Computed values

r²SCAN+rVV10 gives HgO (mercuric oxide) (P63/mmc) a volume of 14.4 Å³/atom. When HgO (Imm2) is measured, the volume is 16.13 Å³/atom (diffraction). r2SCAN gives Ca3Pt2 (R-3) a volume of 25.0 Å³/atom. r2SCAN gives LaNi6P2 (Cmcm) a volume of 13.6 Å³/atom. r²SCAN+rVV10 gives MoO3 (molybdenum trioxide) (P21/c) a volume of 12.6 Å³/atom. In the lab, MoO3 (Pnma) shows a volume of 12.69 Å³/atom (diffraction).